First-principles data

According to DFT-PBEsol, MgZn<sub>4</sub>S<sub>5</sub> [I-4] has an atomic volume of 19.9 A^3/atom.

According to DFT-HSE06, TiTa<sub>2</sub>Cr [P4/mmm] has a min. optical phonon freq. at Γ (imag. as negative) of 72.41 cm^-1.

According to DFT-r2SCAN, In<sub>2</sub>PSb [P3m1] has an atomic volume of 30.3 A^3/atom.

According to DFT-PBEsol, monoclinic barium bismuth oxide [C2/m] (-2% biaxial strain in the (001) plane) has an atomic volume of 16.0 A^3/atom. In experiments on unstrained BaBiO3 (C2/m), the volume is 16.35 Å³/atom (diffraction).

According to r²SCAN+D3(BJ), InGeSbS [P3m1] (on the lattice of InGeAsS) (remark: without LO-TO splitting) has a highest optical phonon frequency at Γ of 297 cm^-1.

According to DFT-r2SCAN, WTi<sub>5</sub> [R32] has a density of states within about 0.2 eV of the Fermi energy of 1.229 states/eV per atom.

According to MACE-MPA-0 (machine-learned potential), In<sub>2</sub>AlGa<sub>3</sub>N<sub>6</sub> [P1] has an incompressibility of 148 GPa.

At the DFT-PBEsol level, In4Al3P4Bi3 [R3m] (remark: without LO-TO splitting) shows a highest optical phonon frequency at Γ of 419 cm^-1.